WC predicts that monoclinic HfZrGe2O8 [#6] has a calculated band gap of 1.55 eV. HSE06@PBE gives B6P [R-3m] a calculated band gap of 3.25 eV. In the lab, it shows a band gap of 3.4 eV (rhombohedral, 298 K, indirect). DFT-LDA gives hexagonal CrNiAs [#189] (-0.75% uniaxial deformation along [11-20]) a calculated band gap of 0.00 eV. r2SCAN meta-GGA gives rhombohedral CdIn4As4S [#160] a unit-cell edge length a of 4.296 angstrom, a unit-cell parameter c of 52.49 angstrom, a density of 5.363 g/cm^3, a ⟨dNN⟩ of 2.602 angstrom, a shortest center-to-vertex distance in the As coordination polyhedron of 2.606 angstrom and a distance from arsenic to the furthest atom in its first coordination sphere of 2.661 angstrom. r2SCAN meta-GGA gives Ga4Al3As7 [Cm] (Cm order with 48% unlike pairs) a unit-cell edge length a of 17.46 angstrom, a b-axis length of 4.014 angstrom, a unit-cell parameter c of 9.821 angstrom, a density of 4.599 g/cm^3, a ⟨dNN⟩ of 2.454 angstrom and a β (conventional cell) of 112.0 deg. MACE-MPA-0 (machine-learned potential) gives tetragonal tantalum monoarsenide [#109] ((001) biaxial strain, ε∥ = +1%, ε⊥ = 0) (remark: without LO-TO splitting) a highest phonon wavenumber at q = 0 (without LO–TO splitting) of 244 cm-1. Experiment gives unstrained TaAs (non-centrosymmetric body-centred tetragonal, I41md) a highest zone-centre phonon of 260.9 cm⁻¹ (single crystal, 300 K, polarized Raman scattering). GFN1-xTB (tight binding) gives w-indium mononitride (+1.5% uniaxial deformation along [0001]) (remark: without LO-TO splitting) a highest phonon wavenumber at q = 0 (without LO–TO splitting) of 429 cm-1. Experimentally, InN (F-43m) has a highest zone-centre phonon of 457 cm⁻¹ (film, Raman scattering). vdW-DF gives cubic lead(II) zirconate [#221] (with the lattice vectors of PbTiO3) a compression modulus of 283 GPa. Experiment gives unstrained PbZrO3 (orthorhombic (I), Pbam) a bulk modulus of 154 GPa (K0' fixed at 4, Birch-Murnaghan fit, X-ray diffraction). DFT (PBEsol) predicts that monoclinic MnCoNi6 [#12] ((001) biaxial strain, ε = +1%) has a magnetic moment of 1.09 Bohr magnetons per atom. DFT (PBEsol) predicts that monoclinic KAg3Se2 [#12] ((010) biaxial strain, ε = +1.6%) has a unit-cell edge length a of 16.54 angstrom, a b-axis length of 4.250 angstrom, a unit-cell parameter c of 8.857 angstrom, a density of 6.116 g/cm^3, a ⟨dNN⟩ of 2.739 angstrom and a shortest center-to-vertex distance in the Se coordination polyhedron of 2.589 angstrom. In experiments on KAg3Se2 (C2/m), a = 16.61, b = 4.384, c = 8.759 Å (crystal structure determination, on the paper's own axes). DFT (PBEsol) gives monoclinic lithium metaniobate [#12] (under uniaxial strain of +1.6% in the [100] direction, other dimensions fixed) (remark: doubtful) a reciprocal of the direction-averaged inverse hole effective mass of 1.499 m_0. DFT (PBEsol) predicts that CoRuCu4 [R-3m] (on the lattice of CoNiCu4) has a ⟨dNN⟩ of 2.287 angstrom and a mean distance between the ruthenium site and the 8 closest atoms of 2.390 angstrom. PET-MAD-S 1.6+D3(BJ) (machine-learned potential) gives orthorhombic GeSiO4 [#65] (+0.75% uniaxial deformation along [100]) an atomic volume of 8.5 Å3/atom. SevenNet-l3i5 (machine-learned potential) gives orthorhombic Hf3GeO8 [#25] a heat of formation of -2.94 eV/atom. DFT (PBE) predicts that anatase hafnium(IV) oxide [#141] has a compression modulus of 185 GPa. Measurements on HfO2 (PbCl2 type, Pnma) find a bulk modulus of 340 GPa. PBE+D3(BJ) gives hexagonal FeTaS4 [#187] a density of states within about 0.2 eV of the Fermi energy of 0.637 states/eV per atom, a DOS spin polarization near EF of -16.01 % and a max. atomic spin moment ms of 1.502 μB. DFT (PBEsol) gives cotunnite-type plumbous fluoride ((010) biaxial strain, ε = +0.5%) (remark: doubtful) a reciprocal of the direction-averaged inverse hole effective mass of 1.611 m_0. PBEsol+SOC predicts that hexagonal Mg4As2S [#187] has a calculated band gap of 0.47 eV. DFT (PBEsol) predicts that rhombohedral KO3Cl [#160] has an average electron effective mass of 1.40 m_0. DFT (PBEsol) gives tetragonal Hf2NbTiO8 [#121] a magnetic moment of 0.08 Bohr magnetons per atom. DFT (PBE) predicts that EuTe [Fm-3m] (remark: doubtful) has a density of states within about 0.2 eV of the Fermi energy of 0.595 states/eV per atom and a DOS spin polarization near EF of 83.59 %. GW (G₀W₀@PBEsol) predicts that trigonal ScAlN2 [#156] (-2.4% uniaxial deformation along [11-20]) has a calculated band gap of 4.28 eV. DFT-LDA gives ZrMo2ReS8 [P3m1] (remark: doubtful: it includes the strain energy of another functional's geometry) a heat of formation of -0.98 eV/atom. DFT (PBE) gives rhombohedral bismuth nickel oxide [#161] an atomic volume of 11.7 Å3/atom. DFT (PBEsol) gives tetragonal BaTiO3 [P4mm] (-2.4% uniaxial strain along [110]) a unit-cell edge length a of 3.923 angstrom, a unit-cell parameter c of 4.139 angstrom, a density of 6.079 g/cm^3, a ⟨dNN⟩ of 2.068 angstrom, a shortest center-to-vertex distance in the Ba coordination polyhedron of 2.743 angstrom and a distance from barium to the furthest atom in its first coordination sphere of 2.925 angstrom. In experiments on unstrained BaTiO3 (P4mm), the density is 6.02 g/cm³ (300 K). In experiments on unstrained BaTiO3 (perovskite, P4mm), a = 3.992 Å. DFT (PBEsol) predicts that tetragonal CuCo7 [#123] ((001) biaxial strain, ε = -1.5%) has a density of states within about 0.2 eV of the Fermi energy of 1.133 states/eV per atom, a DOS spin polarization near EF of -71.99 % and a max. atomic spin moment ms of 1.637 μB. DFT (PBE) gives cubic niobium diarsenide [#205] an atomic volume of 21.6 Å3/atom. Experiment gives NbAs2 (C2/m) a volume of 18.01 Å³/atom (295 K, diffraction). PBE+D3(BJ) gives trigonal AlBP2 [#164] an atomic volume of 15.0 Å3/atom. Stillinger-Weber (force field) predicts that Zn5SSe3Te [Imm2] has a compression modulus of 77 GPa. DFT (PBEsol) gives monoclinic AlGa3O6 [#8] an isotropic shear modulus μ (Hill approximation) of 78.18 GPa, a VRH Young's modulus of 204.1 GPa, a Poisson's ratio νH in the Hill approximation of 0.305, an isotropic aggregate VP of 7.228 km/s and a speed of sound (shear waves, polycrystal) of 3.825 km/s. GW (G₀W₀@PBEsol) predicts that rhombohedral bismuth scandium oxide [#161] ((0001) biaxial strain, ε = -1%) has a calculated band gap of 4.03 eV. DFT (PBEsol) gives KNaMg2As2 [P4mm] a unit-cell edge length a of 4.455 angstrom, a unit-cell parameter c of 7.462 angstrom, a density of 2.921 g/cm^3, a ⟨dNN⟩ of 2.886 angstrom, a shortest center-to-vertex distance in the Mg coordination polyhedron of 2.697 angstrom and a distance from magnesium to the furthest atom in its first coordination sphere of 2.699 angstrom.